First-principles data

Ba2Sr2Ag in P4/mmm | PET-OMat-S (machine-learned potential) | stiffness matrix element C44: 6.33 GPa | ν_VRH: 0.270 | polycrystalline P-wave velocity: 2.599 km s⁻¹ | speed of sound (shear waves, polycrystal): 1.458 km s⁻¹ | Debye temperature from elastic constants: 128.4 K
MgCdZn₃Se₅ in R3m | PET-OMat-S+D3(BJ) (machine-learned potential) | stiffness matrix element C44: 15.94 GPa | ν_VRH: 0.341 | polycrystalline P-wave velocity: 4.090 km s⁻¹ | speed of sound (shear waves, polycrystal): 2.010 km s⁻¹ | Debye temperature from elastic constants: 231.6 K
K₂AuCl₄ in P4/mmm | MACE-MPA-0 (machine-learned potential) | stiffness matrix element C44: 4.96 GPa | max. Γ phonon freq. (computed cell): 265.9 1/cm | ν_VRH: 0.287 | polycrystalline P-wave velocity: 2.703 km s⁻¹ | speed of sound (shear waves, polycrystal): 1.477 km s⁻¹ | Debye temperature from elastic constants: 154.7 K
AgFeSb in P4/nmm | PET-OMat-S (machine-learned potential) | stiffness matrix element C44: 19.68 GPa | ν_VRH: 0.353 | polycrystalline P-wave velocity: 3.616 km s⁻¹ | speed of sound (shear waves, polycrystal): 1.725 km s⁻¹ | Debye temperature from elastic constants: 217.9 K
LiInO₂ (lithium indium oxide) in P3m1 | PET-OMAD-S (machine-learned potential) | stiffness matrix element C44: 17.91 GPa | ν_VRH: 0.329 | polycrystalline P-wave velocity: 5.337 km s⁻¹ | speed of sound (shear waves, polycrystal): 2.695 km s⁻¹ | Debye temperature from elastic constants: 395.5 K
HfZrCN in P4/mmm | PET-OMAD-S (machine-learned potential) | stiffness matrix element C44: 130.4 GPa | ν_VRH: 0.223 | polycrystalline P-wave velocity: 6.645 km s⁻¹ | speed of sound (shear waves, polycrystal): 3.968 km s⁻¹ | Debye temperature from elastic constants: 571.0 K
Ga7As2Sb5 in R3m | PET-OMAD-S+D3(BJ) (machine-learned potential) | stiffness matrix element C44: 25.20 GPa | ν_VRH: 0.278 | empirically estimated Vickers hardness: 4.352 GPa | polycrystalline P-wave velocity: 4.053 km s⁻¹ | speed of sound (shear waves, polycrystal): 2.247 km s⁻¹ | Debye temperature from elastic constants: 251.8 K
YInCu in I4mm | PET-OMAD-S (machine-learned potential) | stiffness matrix element C44: 42.01 GPa | ν_VRH: 0.286 | polycrystalline P-wave velocity: 3.989 km s⁻¹ | speed of sound (shear waves, polycrystal): 2.182 km s⁻¹ | Debye temperature from elastic constants: 265.1 K
Ba₃AsBr₃ in Pm3̄m | optB88-vdW | stiffness matrix element C44: 8.02 GPa | ν_VRH: 0.293 | polycrystalline P-wave velocity: 3.535 km s⁻¹ | speed of sound (shear waves, polycrystal): 1.912 km s⁻¹ | Debye temperature from elastic constants: 185.5 K
Cu₂IrGa in P4/mmm | PET-OMAD-S (machine-learned potential) | stiffness matrix element C44: 89.58 GPa | ν_VRH: 0.334 | polycrystalline P-wave velocity: 4.763 km s⁻¹ | speed of sound (shear waves, polycrystal): 2.381 km s⁻¹ | Debye temperature from elastic constants: 341.6 K
NiAg in R3̄m | PET-OMat-S (machine-learned potential) | stiffness matrix element C44: 31.55 GPa | ν_VRH: 0.356 | polycrystalline P-wave velocity: 4.298 km s⁻¹ | speed of sound (shear waves, polycrystal): 2.035 km s⁻¹ | Debye temperature from elastic constants: 280.6 K
Y₄AgAl₃ in I4/mmm | PET-OMat-S (machine-learned potential) | stiffness matrix element C44: 55.20 GPa | ν_VRH: 0.330 | polycrystalline P-wave velocity: 4.487 km s⁻¹ | speed of sound (shear waves, polycrystal): 2.258 km s⁻¹ | Debye temperature from elastic constants: 262.0 K
SrPtGa2 in R-3m | PET-OMat-S (machine-learned potential) | stiffness matrix element C44: 25.22 GPa | ν_VRH: 0.318 | polycrystalline P-wave velocity: 3.540 km s⁻¹ | speed of sound (shear waves, polycrystal): 1.830 km s⁻¹ | Debye temperature from elastic constants: 215.3 K
IrRhZnSi in F4̄3m | HSE06 | stiffness matrix element C44: 71.71 GPa | ν_VRH: 0.384 | polycrystalline P-wave velocity: 5.193 km s⁻¹ | speed of sound (shear waves, polycrystal): 2.252 km s⁻¹ | Debye temperature from elastic constants: 322.9 K
GdIr in P6₃/mmc | PET-OMat-S (machine-learned potential) | stiffness matrix element C44: 34.41 GPa | ν_VRH: 0.366 | polycrystalline P-wave velocity: 3.416 km s⁻¹ | speed of sound (shear waves, polycrystal): 1.572 km s⁻¹ | Debye temperature from elastic constants: 184.4 K
V₂AlC (vanadium aluminum carbide) in R3̄m | PET-OMat-S (machine-learned potential) | stiffness matrix element C44: 47.06 GPa | ν_VRH: 0.284 | polycrystalline P-wave velocity: 7.304 km s⁻¹ | speed of sound (shear waves, polycrystal): 4.010 km s⁻¹ | Debye temperature from elastic constants: 577.4 K [measured: V2AlC (211 MAX phase, P63/mmc): Poisson's ratio = 0.2, transverse speed of sound = 4913 m/s; V2AlC (P63/mmc): longitudinal speed of sound = 7.989 km/s (polycrystal, ultrasonic speeds of sound), Debye temperature = 658 K (polycrystal, calorimetric, low-temperature heat capacity)]
LaZrGe in P4/nmm | PET-OMat-S (machine-learned potential) | stiffness matrix element C44: 11.83 GPa | ν_VRH: 0.350 | polycrystalline P-wave velocity: 3.502 km s⁻¹ | speed of sound (shear waves, polycrystal): 1.681 km s⁻¹ | Debye temperature from elastic constants: 190.3 K
HgMg₃STe₃ in P3m1 | MACE-MPA-0 (machine-learned potential) | stiffness matrix element C44: 12.27 GPa | ν_VRH: 0.337 | polycrystalline P-wave velocity: 3.509 km s⁻¹ | speed of sound (shear waves, polycrystal): 1.739 km s⁻¹ | Debye temperature from elastic constants: 182.7 K
LiScSn₂O₆ in R3 | SevenNet-0+D3(BJ) (machine-learned potential) | stiffness matrix element C44: 69.77 GPa | ν_VRH: 0.292 | polycrystalline P-wave velocity: 6.343 km s⁻¹ | speed of sound (shear waves, polycrystal): 3.441 km s⁻¹ | Debye temperature from elastic constants: 505.2 K
Cs₆OTe₂ in P3̄m1 | PBEsol | stiffness matrix element C44: 5.66 GPa | ν_VRH: 0.276 | polycrystalline P-wave velocity: 2.247 km s⁻¹ | speed of sound (shear waves, polycrystal): 1.250 km s⁻¹ | Debye temperature from elastic constants: 120.5 K
LiYPdSi in F4̄3m | PBEsol | stiffness matrix element C44: 52.61 GPa | ν_VRH: 0.314 | polycrystalline P-wave velocity: 5.258 km s⁻¹ | speed of sound (shear waves, polycrystal): 2.739 km s⁻¹ | Debye temperature from elastic constants: 360.4 K
ScHfAuZn in P4mm | PBEsol | stiffness matrix element C44: 64.42 GPa | unscreened plasma energy averaged over polarisation directions: 3.577 eV | Drude plasma frequency for light polarized in the basal plane: 3.735 eV | Drude plasma energy ħω_p along the c axis: 3.237 eV | mean ρ_0 × λ over crystal directions: 13.61 10⁻¹⁶ Ω m² | ρλ perpendicular to the c-axis: 12.65 10⁻¹⁶ Ω m²
RbLaF₄ in P4/mmm | PET-MAD-S 1.6 (machine-learned potential) | stiffness matrix element C44: 23.68 GPa | ν_VRH: 0.291 | polycrystalline P-wave velocity: 4.573 km s⁻¹ | speed of sound (shear waves, polycrystal): 2.482 km s⁻¹ | Debye temperature from elastic constants: 313.5 K
Ta₃TiMo₂ in P4/mmm | EAM (force field) | stiffness matrix element C44: 94.92 GPa | ν_VRH: 0.328 | polycrystalline P-wave velocity: 4.738 km s⁻¹ | speed of sound (shear waves, polycrystal): 2.396 km s⁻¹ | Debye temperature from elastic constants: 310.6 K